Computed values

- orthorhombic TiLiPO5: HSE03 theoretical lowest direct band-gap energy E_dir 4.989 eV
- rhombohedral ordered Mg0.5Cd0.5Se (R3m, rhombohedral), at 4.5 gigapascals: PBEsol+U effective mass of electrons 0.13 mₑ
- monoclinic MnPS3 (C2/m, monoclinic), under +3.6% shear between [010] and [100]: LDA largest on-site spin moment 3.989 μB; vs observed: unstrained MnPS3 (C2/m): ordered moment 4.43 μB (for Mn, by neutron diffraction)
- monoclinic PtPdTe4 (platinum palladium telluride) (C2/m, monoclinic), (001) plane strained biaxially by +1.6%: PBE near-Fermi-level density of states (DOS, window half-width ≈ 0.2 eV) 0.458 states/eV per atom
- open-framework Si (Si24), [010] axis strained uniaxially by -3.6%: SCC-DFTB (tight binding) hole effective mass mh* harmonically averaged over directions 0.384 mₑ, E(ε) − E(0) 16.55 meV per atom, uniaxial stress (+ tensile, − compressive) -6.679 GPa; vs observed: unstrained Si (Fd-3m): hole mass 0.54 m_e
- tetragonal ordered NaAlSi0.5Sn0.5 (P4mm, tetragonal): revTPSS (remark: doubtful) near-Fermi-level density of states (DOS, window half-width ≈ 0.2 eV) 0.185 states/eV per atom
- AlSb (F-43m): PBEsol0 theoretical lowest direct band-gap energy E_dir 2.629 eV; vs observed: smallest direct gap 2.3 eV (300 K)
- monoclinic Bi2Sb2As3Br3 (Cm, monoclinic), [010] axis strained uniaxially by -2.4%: LDA near-Fermi-level density of states (DOS, window half-width ≈ 0.2 eV) 0.263 states/eV per atom
- monoclinic ordered Zn0.5Cd0.5In2Se4 (C2, monoclinic), [001] axis strained uniaxially by -1%: LDA hole effective mass mh* harmonically averaged over directions 0.227 mₑ
- baddeleyite-type HfO2, (001) plane strained biaxially by -1.5%: PET-MAD-S 1.6+D3(BJ) (machine-learned potential) volume per atom 11.3 Å3/atom; vs observed: unstrained HfO2 (P21/c): volume 11.53 Å³/atom (diffraction)
- GaAlN2 (P3m1): r2SCAN hole effective mass mh* harmonically averaged over directions 0.717 mₑ
- orthorhombic ordered Sn0.5Si0.5O2 (Ima2, orthorhombic): PBE theoretical lowest direct band-gap energy E_dir 2.394 eV
- Na2ZnPbO4 (C2221): MACE-MPA-0+D3(BJ) (machine-learned potential) isotropic shear modulus μ (Hill approximation) 17.42 GPa, Hill-averaged Young's modulus 47.61 GPa
- LaScO3 (R-3c), at 2 GPa: PET-OMAD-S (machine-learned potential) volume per atom 13.2 Å3/atom; vs observed: LaScO3 (Pnma) at ambient pressure: volume 13.31 Å³/atom (diffraction)
- rhombohedral BiNaSSe (R3m, rhombohedral): PBE isotropic shear modulus μ (Hill approximation) 22.16 GPa, Hill-averaged Young's modulus 55.49 GPa, C11 78.27 GPa, C12 23.52 GPa, C13 21.62 GPa
- CaCl2 (calcium chloride), two-dimensional crystal, uniaxial strain of -1.5% in the sheet plane, transverse to the shortest primitive vector: PBEsol (remark: doubtful) effective mass of electrons 0.92 mₑ